DFT results

With HSE06+D3(BJ), we obtain for Hf2 S2 Se4 Ti1 (space group C2/m) (remark: doubtful: it includes the strain energy of another functional's geometry) a formation energy of -1.5 eV per atom.
Calculations on Cd6 Mg1 Se3 Te4 (space group R3m) with HSE06 hybrid DFT yield a volume of 32 Å³ per atom.
Calculations on FeAsS (space group P21/c) (at 3 GPa) with r2SCAN meta-GGA yield a bulk modulus of 168 GPa. Experiment gives FeAsS (P21/c) a bulk modulus of 123 GPa (powder, synchrotron X-ray diffraction in a diamond anvil cell to 28.2 GPa).
Calculations on Y3LuO6 (space group P3m1) with GGA-PBEsol yield a volume of 13 Å³ per atom.
With r2SCAN meta-GGA, we obtain for Cu3Au-type Pt$_3$In (+1.5% uniaxial deformation along [111]) a lowest optical phonon at the zone centre (negative if imaginary) of 93.91 cm⁻¹.
With vdW-DF2, we obtain for Mo1 Se3 Te1 V1 (space group P3m1) a formation energy of -0.5 eV per atom.
Calculations on MgSiO3 post-perovskite (space group Cmcm) (+1% uniaxial strain along [010]) with GGA-PBEsol yield a volume of 8 Å³ per atom. Experiment gives unstrained MgSiO3 (Pbca) a volume of 10.41 Å³/atom (diffraction).
Calculations on Bi1 Ga2 O8 Sb1 (space group Cmmm) with GGA-PBEsol yield a bulk modulus of 180 GPa.
Calculations on Fe1 Rh2 Ta1 (space group P4/mmm) (cell parameters taken from TaRuRh$_2$) with HISS yield a net magnetic moment of 0.7 μB per atom.
With GGA-PBEsol, we obtain for ZrRuAuZn (space group Pmmm) a density of states within about 0.2 eV of the Fermi level of 0.530 states/eV per atom, a mean Fermi velocity of 4.367 10⁵ m/s, a shear modulus (Hill average) of 54.03 GPa, a Young's modulus (Hill average) of 147.2 GPa, a Drude plasma energy (mean over directions) of 4.502 eV and a resistivity times mean free path, ρλ (mean over directions) of 12.14 10⁻¹⁶ Ω m².
With GGA-PBEsol, we obtain for Heusler TiCu$_2$In (space group Fm$\bar{3}$m) a volume of 15 Å³ per atom. When it is measured, the volume is 15.05 Å³/atom (diffraction).
With GGA-PBEsol, we obtain for InAuNiSn (space group P3m1) a bulk modulus of 109 GPa.
Calculations on Ca1 Co1 Fe1 P2 (space group I$\bar{4}$m2) (cell parameters taken from BaFeCoP$_2$) with rMS-RPBEl yield a density of states within about 0.2 eV of the Fermi level of 0.418 states/eV per atom.
With WC, we obtain for Ag1 Cu4 Y1 (space group F$\bar{4}$3m) a density of states within about 0.2 eV of the Fermi level of 0.570 states/eV per atom.
With GGA-PBEsol, we obtain for Pt3Ag2Cu (space group P-3m1) a resistivity at 300 K of 4 μΩ cm.
With GGA-PBEsol, we obtain for Cd2 S1 Se3 Zn2 (space group R3m) a mean electron effective mass of 0.08 electron masses.
With HSE06+D3(BJ), we obtain for orthorhombic copper monotelluride ((001) plane strained biaxially by +4.5%, remaining dimensions unchanged) (remark: without LO-TO splitting) a highest zone-center phonon frequency of 183 cm⁻¹.
With GGA-PBEsol, we obtain for Ge2 Mg3 O8 Zn1 (space group R$\bar{3}$m) an elastic constant C33 of 313.0 GPa, an elastic constant C44 of 84.73 GPa, a Poisson's ratio (Hill average) of 0.275, a longitudinal speed of sound in a polycrystal of 7.818 km/s, a transverse speed of sound in a polycrystal of 4.358 km/s and an elastic Debye temperature of 667.2 K.
With r2SCAN0, we obtain for Pt1 S8 Sn1 V2 (space group P3m1) a largest spin moment on one atom of 1.161 μB.
Calculations on Cl1 N3 Pb1 (space group P2$_1$/m) (uniaxial strain ∥ [001]: +2.4%, transverse dimensions constant) with SevenNet-l3i5 (machine-learned potential) (remark: doubtful: it relaxed to a cell whose proportions differ from the given one's by over 8%) yield an energy relative to the unstrained cell of 1.038 meV/atom and a uniaxial stress, positive in tension of 0.704 GPa.
Calculations on rock-salt titanium carbide (space group Fm$\bar{3}$m) (+0.5% uniaxial deformation along [110]) with GFN1-xTB (tight binding) yield an energy relative to the unstrained cell of 0.278 meV/atom and a uniaxial stress, positive in tension of 1.783 GPa.
With HSE06 hybrid DFT, we obtain for C1 Mo3 N1 Ru1 (space group C2) a volume of 12 Å³ per atom.
With HSE06+D3, we obtain for Al2 S2 Se3 Zn2 (space group P$\bar{3}$m1) a density of 4.222 g/cm³, a mean distance to the nearest neighbour of 2.354 Å, a lattice constant a of 3.760 Å, a lattice constant c of 15.61 Å and a mean distance from the Zn site to its 6 nearest neighbours of 2.585 Å.
With HSE06 hybrid DFT, we obtain for Y3PtZn2 (space group P4/mmm) a lowest optical phonon at the zone centre (negative if imaginary) of 68.95 cm⁻¹.
Calculations on Ir2RhCu (space group Pmm2) (on the lattice of Ir2RhPt) with HSE06 hybrid DFT yield a density of states within about 0.2 eV of the Fermi level of 0.730 states/eV per atom and a mean Fermi velocity of 4.689 10⁵ m/s.
With r2SCAN meta-GGA, we obtain for GeGa2O4 (space group Ama2) (+2% biaxial strain in the (010) plane, other dimensions held) a lowest optical phonon at the zone centre (negative if imaginary) of 43.43 cm⁻¹, a mean electronic relative permittivity of 3.499 and a long-wavelength refractive index (mean over directions) of 1.871.
With GGA-PBEsol, we obtain for Cu1 Hf4 Zr1 (space group P4/mmm) a density of states within about 0.2 eV of the Fermi level of 1.060 states/eV per atom, a shear modulus (Hill average) of 48.28 GPa, a Young's modulus (Hill average) of 126.8 GPa, an elastic constant C11 of 190.1 GPa, an elastic constant C12 of 63.41 GPa and an elastic constant C13 of 91.77 GPa.
Calculations on C1 Hf2 N3 Nb2 (space group Cmmm) with PBEsol+DMFT yield a calculated band gap of 0.0 eV.
Calculations on C4 Cd1 Hg1 N4 S4 (space group I$\bar{4}$) (uniaxial strain ∥ [100]: +3%, transverse dimensions constant) with SCAN0 yield a calculated smallest direct gap of 4.634 eV. When unstrained C4 Cd1 Hg1 N4 S4 (I-4) is measured, the band gap is 3.27 eV.
Calculations on C1 Hf1 Nb1 (space group Pmn2$_1$) with BEEF-vdW yield a formation energy of -0.6 eV per atom.
With GAM, we obtain for Co1 Hf1 Ni1 Si2 (space group I$\bar{4}$m2) a transverse speed of sound in a polycrystal of 3.571 km/s and an elastic Debye temperature of 505.4 K.
Calculations on Mo1 Nb1 Si4 (space group P4/mmm) with r2SCAN meta-GGA yield a density of states within about 0.2 eV of the Fermi level of 0.229 states/eV per atom, a Drude plasma energy (mean over directions) of 3.698 eV, a Drude plasma energy (in the basal plane) of 4.240 eV, a Drude plasma energy (along c) of 2.254 eV, a resistivity times mean free path, ρλ (mean over directions) of 22.48 10⁻¹⁶ Ω m² and a resistivity times mean free path, ρλ (in the basal plane) of 17.31 10⁻¹⁶ Ω m².